Computed values

## rhombohedral zinc silicon nitride (space group R3m)
GGA-PBEsol results
remark: doubtful
ε∞ (isotropic average): 6.101
polarization-averaged long-wavelength refractive index: 2.470
experiment: ZnSiN2 (Pna21): refractive index = 2.179 (film, at 676.4 nm, in the basal plane, TE min guided mode, assumed to be n_x)

## BaPbZr2O6 (space group P4/mmm), -1% biaxial strain in the (001) plane
GGA-PBE results
elastic strain energy: 3.233 meV per atom
mean in-plane stress σ∥ (positive = tensile): -3.451 GPa

## orthorhombic SnSi3CGe3 (space group Pmm2)
GGA-PBEsol results
cell parameter a: 3.701 Å
b: 7.777 Å
c lattice constant: 5.344 Å
ρ: 4.673 g/cc
average nearest-neighbor distance: 2.212 Å

## Pt2Al3 (space group P-3m1), at 16 GPa
GGA-PBE results
volume per atom: 15 Å³/atom

## ErFe4C (space group P6/mmm)
GGA-PBE results
volume per atom: 12 Å³/atom

## trigonal InGaNAs (space group P3m1), -1.2% uniaxial strain along [11-20]
MACE-MPA-0 (machine-learned potential) results
elastic strain energy: 0.596 meV per atom
σ_uniaxial (tensile > 0): -0.794 GPa

## monoclinic LuGa3O6 (space group Cm)
RPBE results
hole effective mass (harmonic mean over directions): 1.066 mₑ

## monoclinic HgSiO3 (space group C2/m)
GGA-PBE results
cell parameter a: 14.88 Å
b: 2.840 Å
c lattice constant: 5.949 Å
ρ: 7.516 g/cc
average nearest-neighbor distance: 1.848 Å
cell angle beta (conventional cell): 103.5 degrees

## orthorhombic ordered Sc0.5Al0.5N (space group Imma)
DFT-LDA results
remark: doubtful: it includes the strain energy of another functional's geometry
formation enthalpy: -1.9 eV atom⁻¹

## L11 NiCu, -2.4% biaxial strain in the (0001) plane
r2SCAN meta-GGA results
remark: doubtful
D(E) averaged from about 0.2 eV below to about 0.2 eV above EF: 0.741 states/eV per atom

## trigonal Cd3Zn3S5Te (space group P3m1)
PET-OMAD-S (machine-learned potential) results
compression modulus: 61 GPa

## ScInGaN3 (space group Cm), +1.6% biaxial strain in the (100) plane
LAK results
theoretical energy band gap: 2.1 eV

## hexagonal zirconium(III) nitride (space group P6_3/mmc), -1.5% biaxial strain in the (11-20) plane
SCAN results
volume per atom: 12 Å³/atom
experiment: unstrained ZrN (Fm-3m): volume = 11.99 Å³/atom (diffraction)

## monoclinic Al3B5N8 (space group Pm)
r2SCAN meta-GGA results
remark: doubtful: it includes the strain energy of another functional's geometry
formation enthalpy: -0.9 eV atom⁻¹

## rhombohedral TiBiFe2O6 (space group R3)
rSCAN results
remark: doubtful: it includes the strain energy of another functional's geometry
formation enthalpy: -2.0 eV atom⁻¹

## wurtzite gallium monophosphide (space group P6_3mc)
GFN1-xTB (tight binding) results
total energy per atom referenced to the zinc-blende (B3) structure: 7.10 meV per atom